C14H8N2O6U (P-1): calculated and measured properties

### Volume
| source | value | notes |
|---|---|---|
| expt. | 11.43 Å³/atom | 293 K, diffraction |
| r2SCAN+rVV10 | 10.77 Å³/atom | calculated |